compound  space group  system  theory  remark  result  measured
gamma-indium monoselenide  R3m  -1.6% [11-20] uniaxial strain  PET-OMat-S+D3(BJ) (machine-learned potential)  -  strain energy 1.227 meV/atom; stress along the uniaxial loading direction (positive for tension) -0.853 GPa  -
TiSi (titanium monosilicide)  Cmmm  +2.25% shear deformation between [010] and [001]  PBEsol  -  lowest q = 0 optical phonon frequency ν_opt (minus sign if imaginary) 143.9 cm-1  -
CuAu-ordered GaAlN2  P-4m2  -2% biaxial strain in the (001) plane  PBE  without LO-TO splitting  maximum zone-center phonon frequency (no LO-TO splitting) 697 cm-1  -
MgAg  R-3m  -4.5% biaxial strain in the (0001) plane, other dimensions held  EAM (force field)  doubtful: it relaxed to a cell whose proportions differ from the given one's by over 8%  strain energy 47.45 meV/atom; average in-plane normal stress (+ tensile, − compressive) -10.16 GPa  -
Cu2HP  P-6m2  at 6 GPa  TPSS  -  density of states N(E) averaged over approximately EF ± 0.2 eV 0.358 states/eV per atom; mean Fermi velocity ⟨vF⟩ 6.489 10⁵ m/s  -
PbSiAs2  R3m  on the lattice of PbSiSb2  revTPSS  -  calculated bandgap 0.00 eV  -
NiPt5Si3  Amm2  -3% equibiaxial strain in (001), other strain components zero  CHGNet 0.3.0 (machine-learned potential)  doubtful: it relaxed to a cell whose proportions differ from the given one's by over 8%  strain energy 35.93 meV/atom; average in-plane normal stress (+ tensile, − compressive) -13.93 GPa  -
Ba2InSe5Y  Cmc21  -  LDA  doubtful: it includes the strain energy of another functional's geometry  E_f -1.76 eV per atom  -
Al3FeTb8  P63mc  -  PBE  -  E_f -0.23 eV per atom  -
O14P4V2Zn  P-1  -  PBE0  -  max. atomic spin moment ms 1.887 Bohr magnetons  -
Fe2Ni9Pt  P4/mmm  -  LDA  -  atomic volume 10.6 Å³/atom  -
WMoO6  P4mm  -  r2SCAN  -  atomic volume 14.1 Å³/atom  -
Ba2NbS6Ti  P-3m1  -  PBEsol  -  lattice parameter a 6.739 Å; c-axis lattice parameter 5.684 Å; crystal density 4.514 g/cm3; mean distance to the closest neighbouring atom 2.621 Å; minimum first-shell distance around Ba 3.370 Å; longest center-to-vertex distance in the Ba coordination polyhedron 3.434 Å  -
Cl3HgK  Pm-3m  at 1 GPa  r2SCAN  -  calculated bandgap 0.00 eV  -
antiperovskite Sc3InB  Pm-3m  at 6 GPa  AM05  -  atomic volume 18.7 Å³/atom  Sc3InB (Pm-3m) at ambient pressure: volume 18.96 Å³/atom (diffraction)
In2GaAl2P5  Cm  -3% biaxial strain in the (001) plane  AM05  -  calculated bandgap 1.24 eV  -
Bi2InSbSe6  -  nanosheet  GLLB-SC  -  calculated bandgap 1.56 eV  -
HfMg2O8Sn2  C2/m  -  MACE-MPA-0 (machine-learned potential)  -  atomic volume 13.0 Å³/atom  -
Al2SSe  R3m  -  SCAN  -  calculated minimum vertical band gap 2.808 eV  -
SSeZn2  P3m1  -  PBE  -  lowest q = 0 optical phonon frequency ν_opt (minus sign if imaginary) 44.12 cm-1; direction-averaged optical dielectric constant 6.567; direction-averaged n(0) 2.563  -
MoP4Ta2W  Pmm2  -0.5% [100] uniaxial strain  PET-OMAD-S (machine-learned potential)  -  atomic volume 14.7 Å³/atom  -
ZrTa3Nb4N8  P3m1  at 3 GPa  PBE  -  atomic volume 10.8 Å³/atom  -
CdHgSSe  P3m1  -  PET-OMAD-S (machine-learned potential)  -  G_Hill 13.66 GPa; Young's modulus (Voigt–Reuss–Hill average) 37.78 GPa; second-order elastic constant C11 73.09 GPa; second-order elastic constant C12 48.09 GPa; second-order elastic constant C13 39.17 GPa; second-order elastic constant C33 86.31 GPa  -
GePtS2Se2  P3m1  -1.5% biaxial strain in the (0001) plane  PBE+D3(BJ)  -  strain energy 4.600 meV/atom; average in-plane normal stress (+ tensile, − compressive) -2.403 GPa  -
Hf2O8SiSn  I-4m2  -2.4% [110] uniaxial strain  PBE  -  electron effective mass 0.54 m0  -
sulvanite-type copper tantalum selenide  -  +2.4% [111] uniaxial strain  r²SCAN+D3(BJ)  -  εs 7.0  -
CdTe2Zn  R3m  -1.2% (0001) biaxial strain  PBE  -  electron effective mass 0.06 m0  -
Sb2Sc2SeTe5  Pm  -  PBE+D3(BJ)  -  atomic volume 29.1 Å³/atom  -
ZrSi4N5  R-3m  -  MACE-MPA-0 (machine-learned potential)  -  second-order elastic constant C11 140.2 GPa; second-order elastic constant C12 248.8 GPa; second-order elastic constant C13 20.09 GPa; second-order elastic constant C33 99.74 GPa; second-order elastic constant C44 -2.44 GPa  -
ClNi2P  P3m1  -  PBEsol  -  density of states N(E) averaged over approximately EF ± 0.2 eV 0.926 states/eV per atom; mean Fermi velocity ⟨vF⟩ 1.392 10⁵ m/s; spin polarization ratio near the Fermi energy -44.33 %; max. atomic spin moment ms 0.405 Bohr magnetons  -
zincblende titanium monocarbide  -  -  PBE  -  atomic volume 13.2 Å³/atom  TiC (Fm-3m): volume 10.13 Å³/atom (diffraction)
alpha-BFO  -  at 10 GPa  LDA+U  -  max. atomic spin moment ms 4.213 Bohr magnetons  BiFeO3 (R3c) at ambient pressure: ordered moment 3.8 μB (for Fe, approximate)